r²SCAN run on MnS₂Zn in #8, neutral missing Zn atom, 32-atom host supercell (remark: doubtful) finished: net spin moment of the cell = 0.242 μB, largest spin moment on one atom = 4.096 μB
GGA-PBE run on OsSbSe in #14 finished: theoretical smallest direct gap = 1.299 eV
HSE06@PBE run on Cd₂Te₃Zn in #156, (112̄0)-oriented surface, 6.9 Å thick layer finished: ionization energy = 5.75 eV
MS2 run on CsKRb2I2Br2 in I-4m2 (remark: doubtful) finished: hole mass (harmonic mean over directions) = 1.289 m_e
GGA-PBEsol run on TaSb2 in C2/m, (001) surface, 7.1 Å film finished: theoretical band gap = 0.00 eV; vs experiment: bulk TaSb2 (C2/m): band gap = 0 eV (a metal, no gap)
SevenNet-l3i5 (machine-learned potential) run on Ga₂In₂PSb₃ in #160 finished: volume = 30.5 Å³/atom
PET-OMat-S (machine-learned potential) run on PbGe5 in C2/m finished: volume = 26.8 Å³/atom
PET-OMat-S (machine-learned potential) run on In2TeSe in P4/mmm, neutral Se interstitial, 32-atom cell, from the pure elements finished: formation energy = 0.59 eV
GGA-PBEsol run on HfO₄W in #123 finished: volume = 10.2 Å³/atom
rev-vdW-DF2 run on ferrous sulfide (FeS) in #129, S-site Sb, with 25% antimony finished: lattice constant a = 3.580 Å, lattice constant c = 5.489 Å, mean distance from the doped site to its 4 nearest neighbours = 2.524 Å, change in volume per atom = 10.94 %
GGA-PBE run on Ru2GeSi in P21, Mn substituting for Ru (next to 3 Ge, 6 Ru and 4 Si), 1 in 16 finished: lattice constant a = 4.803 Å, lattice constant b = 4.809 Å, lattice constant c = 4.812 Å, mean distance from the doped site to its 13 nearest neighbours = 2.730 Å, change in volume per atom = -0.505 %
GGA-PBEsol run on AlAsGaN in #156, (112̄0)-oriented surface, 3.6 Å thick layer finished: mean distance to the nearest neighbour = 1.959 Å, distance between the film's outermost nuclei = 2.905 Å, shortest distance between two atoms = 1.801 Å